{"formula": "lithium gallium disulfide", "sg": "P-4m2", "xc": "AM05", "remark": "doubtful: it includes the strain energy of another functional's geometry", "relative energy E_rel (reference: I-42d ordering) [meV/atom]": 20.53}
{"formula": "K2NaUBr6", "sg": "Fm-3m", "xc": "GGA-PBEsol", "calculated band-gap energy [eV]": 0.21}
{"formula": "delafossite CuMnO2", "sg": "R-3m", "xc": "r2SCAN meta-GGA", "ΔEf [eV/atom]": -1.51}
{"formula": "Ni3Ag", "sg": "Pmm2", "xc": "r2SCAN meta-GGA", "calculated band-gap energy [eV]": 0.00}
{"formula": "Fe8Pt6CoPd", "sg": "P-1", "xc": "HSE06 hybrid DFT", "calculated band-gap energy [eV]": 0.00}
{"formula": "monoclinic gallium sesquiselenide", "case": "+1% strain applied along the [010] axis", "lab value": "unstrained Ga2Se3 (β, Cc): band gap 2.04 eV (77 K, indirect, electroabsorption)", "xc": "M05-2X", "calculated band-gap energy [eV]": 4.69}
{"formula": "niobium monoarsenide", "sg": "Cmcm", "xc": "DFT-LDA", "D(E) averaged from about 0.4 eV below to about 0.4 eV above EF [states/eV per atom]": 0.522}
{"formula": "In2GaS", "sg": "Cmcm", "case": "under biaxial strain of -2% in the (010) plane", "xc": "PET-OMAD-S (machine-learned potential)", "cell volume per atom [Å³/atom]": 21.6}
{"formula": "Hf2Ti2Mn3Ir", "sg": "Pmmm", "xc": "GGA-PBEsol", "magnetization M [Bohr magnetons per atom]": 0.13}
{"formula": "Ni2Au", "sg": "P-3m1", "case": "lattice parameters set to Rh2Au values", "xc": "r2SCAN+SOC", "D(E) averaged from about 0.2 eV below to about 0.2 eV above EF [states/eV per atom]": 1.023, "largest single-site spin moment (m_max) [μB]": 0.816, "highest atom-resolved orbital moment mL in absolute value [μB]": 0.064}
{"formula": "thiocarbamide", "sg": "P21/c", "case": "under an applied pressure of 4 GPa", "lab value": "CH4N2S (P21/c): a = 4.237, b = 7.145, c = 13.009 Å (300 K, synchrotron X-ray powder diffraction, on the paper's own axes); CH4N2S (P21/c) at ambient pressure: density 1.3 g/cm³ (printed as specific gravity)", "xc": "HSE06+D3", "unit cell dimension a [Å]": 3.672, "b-axis length [Å]": 6.587, "cell parameter along the c axis [Å]": 13.04, "crystallographic density Dx [g cm⁻³]": 1.608, "average distance from each atom to its closest neighbor [Å]": 1.138, "shortest S–neighbor distance in the first coordination shell [Å]": 1.613}
{"formula": "LiSb3O4Br2", "sg": "Amm2", "case": "under biaxial strain of +1% in the (100) plane", "xc": "MACE-MPA-0 (machine-learned potential)", "energy relative to the unstrained structure [meV/atom]": 1.124, "average in-plane stress (tensile positive) [GPa]": 0.948}
{"formula": "carbon bisulfide", "sg": "P42/mnm", "xc": "r2SCAN+D3(BJ)", "bulk modulus B [GPa]": 6}
{"formula": "Al3As2Sb", "sg": "P-3m1", "xc": "SCAN", "D(E) averaged from about 0.2 eV below to about 0.2 eV above EF [states/eV per atom]": 0.304}
{"formula": "TiZnSn", "sg": "P63/mmc", "xc": "HSE12s", "D(E) averaged from about 0.2 eV below to about 0.2 eV above EF [states/eV per atom]": 0.524, "spin polarization near the Fermi level [%]": 30.27, "largest single-site spin moment (m_max) [μB]": 1.383}
{"formula": "eta-Cu2In", "xc": "HSE06 hybrid DFT", "calculated band-gap energy [eV]": 0.00}